Simulation summary

| Compound | Symmetry | Case | Method | Remark | Result | lab value |
|---|---|---|---|---|---|---|
| Zr4GeCdC2 | P-6m2 | - | r²SCAN-L | doubtful: it includes the strain energy of another functional's geometry | formation energy from the elements -0.7 eV per atom | - |
| BaHgPb | P63/mmc | - | HSE06 | - | calculated energy band gap 0.0 eV | - |
| W3CrO12 | Cm | at 5 GPa | rev-vdW-DF2 | - | calculated smallest valence-to-conduction band gap at the same k-point 1.095 eV | - |
| Te3Se4 | #12 | - | LDA | - | formation energy from the elements 0.1 eV per atom | - |
| AgCuZnGeTe4 | #82 | +1% biaxial strain parallel to (001) | SevenNet-0 (machine-learned potential) | - | atomic volume 30 Å³ per atom | - |
| HfO2 | Pca21 | -0.75% uniaxial strain along [001] | optB88-vdW | - | calculated smallest valence-to-conduction band gap at the same k-point 4.639 eV | unstrained HfO2 (monoclinic, P21/c): smallest direct gap = 5.61 eV (powder, 300 K, diffuse reflectance) |
| Fe2Co3PtNi2 | #65 | - | PBEsol | - | atomic volume 11 Å³ per atom | - |
| LiO2Br | #138 | - | rev-vdW-DF2 | without LO-TO splitting | top zone-centre optical mode 685 cm⁻¹ | - |
| C7H9N | Fdd2 | - | rVV10 | - | formation energy from the elements -0.1 eV per atom | - |
| AlInBi4Se8 | #10 | -1% [100] uniaxial strain | PBEsol | doubtful: it relaxed to a cell whose proportions differ from the given one's by over 8% | atomic volume 26 Å³ per atom | - |
| rhombohedral KNbO3 | - | -1% biaxial strain parallel to (10-10) | PBEsol | - | minimum optical phonon frequency ω_min at the Γ point (imaginary modes negative) 144.5 cm⁻¹; ⟨ε∞⟩ 5.612; static refractive index n(0) averaged over directions 2.369 | unstrained KNbO3 (Amm2): electronic permittivity = 4.5 (single crystal, at 1060 nm, square of refractive index at 1.06 um), refractive index = 2.3 |
| PtCu3 | #221 | +2% biaxial strain in (110), no Poisson relaxation | LDA | - | density of states within about 0.2 eV of the Fermi energy 0.452 states/eV per atom | - |
| Co3GeSi | #63 | -1.6% biaxial strain parallel to (001) | PBEsol | - | maximum first-shell Si–neighbour separation r_max 2.378 Å; ε⊥ (normal to the (001) plane) 1.369 % | - |
| Cu3CoPtNi | #99 | - | r2SCAN | - | magnetic moment 0.4 μB/atom | - |
| chalcopyrite MgSiN2 | - | -1.2% biaxial strain parallel to (001) | PBEsol | - | lattice parameter a 4.553 Å; lattice parameter c 8.145 Å; calculated density 3.163 g/cc; mean NN distance 1.835 Å; shortest Si–neighbor distance in the first coordination shell 1.753 Å; maximum first-shell Si–neighbour separation r_max 1.753 Å | unstrained MgSiN2 (Pna21): density = 3140 kg/m³, or 3.14 g/cm³ (ceramic, 300 K) |
| B4NAsSb2 | #38 | - | MACE-MPA-0 (machine-learned potential) | - | minimum optical phonon frequency ω_min at the Γ point (imaginary modes negative) -350.7 cm⁻¹ | - |